Calculated properties

At the DFT (r2SCAN) level, CoIrGe2 (space group Pmn2_1) shows a volume of 14.4 Å³ per atom.

At the r2SCAN+rVV10 level, L12 VCo3 shows a volume of 10.4 Å³ per atom. Experiment gives VCo3 (P6/mmm) a volume of 11.21 Å³/atom (diffraction).

According to SevenNet-l3i5 (machine-learned potential), KBaOH (space group P4/nmm) has a volume of 22.4 Å³ per atom.

At the SevenNet-l3i5 (machine-learned potential) level, SrLi2O2 (space group I4_1/amd) shows a volume of 14.0 Å³ per atom.

According to MACE-MPA-0 (machine-learned potential), MgZn2S3 (space group I-4m2) has a volume of 21.2 Å³ per atom.

At the MACE-MPA-0 (machine-learned potential) level, Nb5Cu (space group P4/mmm) shows a volume of 17.3 Å³ per atom.

According to BKS (force field), fluorite-type SiO2 (space group Fm-3m) has a volume of 6.8 Å³ per atom. In experiments on SiO2 (P3221), the volume is 12.58 Å³/atom (298 K, diffraction).

At the DFT (r2SCAN) level, GaAl4PAs4 (space group Imm2) (at 3 GPa) shows a volume of 21.6 Å³ per atom.

According to DFT (PBEsol), CoNiSi2 (space group P4mm) has a volume of 11.1 Å³ per atom.

At the DFT (PBEsol) level, LaCuAuGe2 (space group I-4m2) shows a volume of 19.0 Å³ per atom.

According to DFT (PBEsol), Ca2Al2In (space group Immm) has a volume of 25.3 Å³ per atom.

At the optB88-vdW level, Mo2Ag2Cu (space group I4mm) shows a volume of 15.5 Å³ per atom.

At the PET-OMat-S (machine-learned potential) level, Mn2FeNi (space group Pmm2) (pressure: 4 GPa) shows a volume of 10.4 Å³ per atom.

According to PBEsol+D3(BJ), Au2ZnSiTe4 (space group I-4) has a volume of 27.6 Å³ per atom.

According to mBEEF, SiGeS2Se2 (space group P1) has a volume of 26.4 Å³ per atom.

According to DFT (PBEsol), MnCdSe2 (space group R-3m) has a volume of 20.6 Å³ per atom.